Calculated properties

rock-salt cerium monosulfide / revPBE / formation energy per atom: -1.99 eV atom⁻¹; vs observed: formation enthalpy = -110.6 kcal/mol (298 K, recalculated from published reaction heats)
KNbO3 in Pm-3m / PBE / formation energy per atom: -2.51 eV atom⁻¹; vs observed: KNbO3 (orthorhombic perovskite, Amm2): formation enthalpy = -1336 kJ/mol, or -2.769 eV/atom (powder, 298 K, oxide melt solution calorimetry with thermochemical cycle)
thiospinel CuV2S4 / vdW-DF2 / formation energy per atom: -0.88 eV atom⁻¹
trigonal lithium hexafluorozirconate / PBEsol / formation energy per atom: -3.43 eV atom⁻¹
B27-titanium monoboride / PBE+D3 / formation energy per atom: -0.90 eV atom⁻¹; vs observed: formation enthalpy = -160.2 kJ/mol (orthorhombic, 298 K)
cadmium telluride (CdTe) / r2SCAN-L / formation energy per atom: -0.54 eV atom⁻¹; vs observed: formation enthalpy = -92 kJ/mol (298 K)
pyrochlore neodymium zirconate / BEEF-vdW / formation energy per atom: -3.48 eV atom⁻¹; vs observed: formation enthalpy = -4122 kJ/mol (298 K)
sodium peroxide (Na2O2) in P-62m / SCAN / formation energy per atom: -1.24 eV atom⁻¹; vs observed: formation enthalpy = -510.9 kJ/mol (298 K)